DFT (PBE) predicts that Li4AgBr5 (space group I4/mmm) has a mean electron effective mass of 0.39 electron masses. DFT (PBEsol) predicts that ordered RuGe₀.₅Si₀.₅ (space group #123) has a resistivity times mean free path, ρλ (along c) of 17.88 10⁻¹⁶ Ω m² and a mean Fermi velocity of 8.484 10⁵ m/s. DFT (PBE) predicts that La₂Y₂Si₃ (space group #187) (under an applied pressure of 4.5 GPa) has a volume of 29.1 Å³ per atom. DFT-LDA predicts that magnesium sulphide (space group #186) (+2.4% equibiaxial strain in (0001), other strain components zero) has an energy relative to the unstrained cell of 10.73 meV/atom and a mean in-plane stress, positive in tension of 3.133 GPa. DFT (PBEsol) predicts that lead oxymolybdate (space group #12) (remark: without LO-TO splitting) has a highest zone-center phonon frequency of 898 cm⁻¹. Experimentally, unstrained SnO (tP4, P4/nmm) has a static permittivity of 9.72. PBE+D3(BJ) gives stannous oxide (space group #31) ([001]–[100] shear strain: +1.8%) a static dielectric constant of 15.1. PET-MAD-S 1.6 (machine-learned potential) gives ordered NbAs₀.₂₅P₀.₇₅ (space group #5) ((010) biaxial strain, ε = +1.5%) a volume of 16.6 Å³ per atom. DFT (PBE) predicts that ordered Ta₀.₄Nb₀.₆N (space group #8) ((001) biaxial strain, ε = -1%) has a longest distance from Nb to its first shell of neighbours of 2.254 Å and a strain normal to the (001) plane of 0.624 %. PBE0@PBE gives HfSi₃O₈ (space group #10) a calculated band gap of 4.46 eV. DFT (PBE) gives ordered CuInS₀.₅Se₁.₅ (space group #5) a volume of 24.5 Å³ per atom. DFT (PBE) predicts that a two-dimensional crystal of ordered AlSe₀.₅S₀.₅ (constrained to the Ga₂SeS lattice) has a hole mass (harmonic mean over directions) of 2.264 m_e. mBJ predicts that ordered Cd₀.₄Zn₀.₆S (space group #160) ((112̄0) biaxial strain, ε = -1%) has a mean electron effective mass of 0.27 electron masses. When TaNi2 (I4/mmm) at ambient pressure is measured, the volume is 13.23 Å³/atom (diffraction). DFT (PBEsol) gives C11b TaNi₂ (under an applied pressure of 6 GPa) a volume of 12.5 Å³ per atom. DFT (PBEsol) predicts that MgHg₅S₆ (space group #156) has a volume of 25.0 Å³ per atom. MACE-MPA-0 (machine-learned potential) gives ScZrGa₂ (space group #47) ((001) biaxial strain, ε = +2%) a volume of 19.2 Å³ per atom. r2SCAN meta-GGA predicts that delafossite copper(I) aluminate (space group #166) ((0001) biaxial strain, ε = -0.8%) has a mean electron effective mass of 0.72 electron masses. DFT (PBEsol) predicts that Dy₃AlN (space group #221) has a net magnetic moment of 2.88 μB per atom. DFT (PBEsol) predicts that YGa3N4 (space group Pmmm) has a density of 6.797 g/cm³, a mean distance to the nearest neighbour of 2.141 Å, a lattice constant a of 3.095 Å, a lattice constant b of 4.548 Å, a lattice constant c of 6.145 Å and a mean distance from the Ga site to its 6 nearest neighbours of 2.188 Å. DFT (PBEsol) gives Ba2LaCu2InO7 (space group Pmm2) a volume of 14.5 Å³ per atom. PBE+U predicts that Mn₄Sn₂O₉F₂ (space group #12) has a net magnetic moment of 0.71 μB per atom. DFT (PBE) predicts that ordered Ba₀.₅Ca₀.₅NbO₃ (space group #38) has a density of 5.634 g/cm³, a mean distance to the nearest neighbour of 2.155 Å, a lattice constant a of 8.144 Å, a lattice constant b of 5.736 Å, a lattice constant c of 5.795 Å and a mean distance from the Nb site to its 6 nearest neighbours of 2.038 Å. r2SCAN meta-GGA gives MoW₂N₃ (space group #139) (under an applied pressure of 4 GPa) a volume of 10.2 Å³ per atom. DFT (PBEsol) predicts that CdZnNb₂S₇ (space group #5) has a formation energy of -0.61 eV per atom. GFN1-xTB (tight binding) gives GaB₅N₅P (space group #156) a density of states within about 0.4 eV of the Fermi level of 0.190 states/eV per atom. DFT-LDA gives ordered W₀.₇₅Mo₀.₂₅O₃ (space group #65) ([001]–[100] shear strain: +2.25%) an energy relative to the unstrained cell of 1.438 meV/atom and a shear stress of 1.514 GPa. GFN1-xTB (tight binding) predicts that ordered CuCl₀.₅I₀.₅ (space group #156) has a hole mass (harmonic mean over directions) of 1.161 m_e, a shear modulus (Hill average) of 14.77 GPa, a Young's modulus (Hill average) of 40.57 GPa, an elastic constant C11 of 75.84 GPa and an elastic constant C12 of 42.79 GPa. r2SCAN meta-GGA gives cubic lead hafnium oxide a lattice constant a of 4.119 Å. DFT (PBE) predicts that InGaAlP₃ (space group #156) has a transverse speed of sound in a polycrystal of 3.327 km/s and an elastic Debye temperature of 389.1 K. In the lab, SrCoO3 (Pm-3m) shows a volume of 11.23 Å³/atom (diffraction). DFT (PBE) predicts that cubic perovskite SrCoO3 (space group Pm-3m) (no spin) has a volume of 11.1 Å³ per atom. In the lab, MgAg (Pm-3m) shows a C11 of 87.2 GPa (beta', single crystal, 77 K) and a C12 of 56.35 GPa (single crystal, 300 K, ultrasonic pulse-echo). PBE+D2 predicts that B2 MgAg (space group Pm-3m) has a density of states within about 0.2 eV of the Fermi level of 0.292 states/eV per atom, a mean Fermi velocity of 12.59 10⁵ m/s, a shear modulus (Hill average) of 33.98 GPa, a Young's modulus (Hill average) of 87.56 GPa, an elastic constant C11 of 95.81 GPa and an elastic constant C12 of 55.50 GPa. GFN1-xTB (tight binding) gives 2H-Si₀.₅Ge₀.₅ (-1.5% axial strain in the [112̄0] direction) an energy relative to the unstrained cell of 1.839 meV/atom and a uniaxial stress, positive in tension of -1.709 GPa. r2SCAN meta-GGA predicts that MgCd₂S₃ (space group #186) (under an applied pressure of 6 GPa) has a change in volume of -7.968 %.